DFT results

Ni3Al4 [C2/m]; SevenNet-l3i5 (machine-learned potential); V/N 14.1 A^3/atom
ordered Mg0.5Zn0.5O [P-4m2], at a pressure of 15 GPa; rigid-ion Morse (force field); V/N 9.8 A^3/atom
TaWTe8 [P422], -1.5% axial strain in the [001] direction; SevenNet-0 (machine-learned potential) (remark: doubtful: it relaxed to a cell whose proportions differ from the given one's by over 8%); V/N 30.2 A^3/atom
CrSi2 (chromium disilicide) [P6422]; PET-OMat-S (machine-learned potential); V/N 11.9 A^3/atom [experiment: volume 12.02 Å³/atom (diffraction)]
half-Heusler LuAuSn; PBEsol; V/N 23.5 A^3/atom [experiment: volume 23.58 Å³/atom (diffraction)]
L12 Fe3Pt; EAM (force field); V/N 11.9 A^3/atom [experiment: volume 12.97 Å³/atom (diffraction)]
β-Nb2N [P-31m], -3.6% biaxial strain in the (0001) plane; PET-OMat-S (machine-learned potential); V/N 13.4 A^3/atom
Zr2TiGeO8 [Cm], at a pressure of 20 GPa; rigid-ion Morse (force field); V/N 12.3 A^3/atom